Calculated properties

compound, space group, case, measured, theory, remark, result
Li2ZnVO4, P-6m2, -, -, r²SCAN, doubtful: it includes the strain energy of another functional's geometry, ΔHf -2.2 eV/atom
ordered Ga1.5Al0.5NP, "Cm, #8", uniaxial strain ε = -2.4% along [010], -, r²SCAN, -, electronic density of states near the Fermi level (within about 0.2 eV) 0.034 states/eV per atom; E_strained − E_unstrained 5.973 meV atom⁻¹; axial stress under uniaxial loading (tensile positive) -5.179 GPa
SnMoSe4, P-6m2, -, -, LDA, -, volume 22 Å3/atom
ordered Sr0.5Ca0.5RuO3, "I-42m, #121", -, -, PBE, -, ΔHf -1.8 eV/atom
AsGa3Sb2, "Imm2, #44", uniaxial strain ε = -1.6% along [100], -, PET-OMAD-S (machine-learned potential), -, E_strained − E_unstrained 1.636 meV atom⁻¹; axial stress under uniaxial loading (tensile positive) -1.270 GPa
MoSTe, "R3m, #160", -, -, PBE+D3(BJ), -, ΔHf -0.5 eV/atom
Mg2CdHgTe4, Cm, "+1.5% biaxial strain in the (001) plane, other dimensions held", -, mBJ, -, reciprocal of the direction-averaged inverse hole effective mass 0.372 m_0
C2K2Pt, "P-3m1, #164", -, -, PW91+SOC, doubtful, reciprocal of the direction-averaged inverse hole effective mass 0.476 m_0
ordered Ba0.5Sr0.5TiO3, "Pm, #6", -, -, BLYP, -, conduction-band effective mass 0.94 m_0
ordered Ge0.125Si0.875C, "P3m1, #156", uniaxial strain ε = +1% along [0001], -, r²SCAN, -, mean transverse strain ε_trans -0.079 %
O8PVY2, "I-4m2, #119", ε_biax = -3% in the (001) plane, -, LDA, -, E_strained − E_unstrained 20.88 meV atom⁻¹; mean biaxial stress (tension positive) -9.731 GPa
FeNiO2, "P4/mmm, #123", -, -, r2SCAN+rVV10, doubtful: it includes the strain energy of another functional's geometry, ΔHf -1.2 eV/atom
AlGaO3, "R3m, #160", -, -, MACE-MPA-0+D3(BJ) (machine-learned potential), -, ΔHf -2.5 eV/atom
Co, Fm-3m, -, "Co (cubic close-packed (fcc), nanocrystalline, Fm-3m): ordered moment = 1.8 μB (film, 21.6 nm, for Co, 300 K, SQUID magnetometry)", PBEsol, -, electronic density of states near the Fermi level (within about 0.2 eV) 1.121 states/eV per atom; ⟨vF⟩ 3.856 10⁵ m/s; spin polarization near the Fermi level -73.17 %; maximum atom-resolved spin moment 1.690 Bohr magnetons
ZrSe2 (zirconium diselenide), -, ultrathin sheet, -, optB88-vdW, -, CBM depth below vacuum 5.3 eV
O6Pb2SnTi, "P4/mmm, #123", -, -, SCAN, -, conduction-band effective mass 0.80 m_0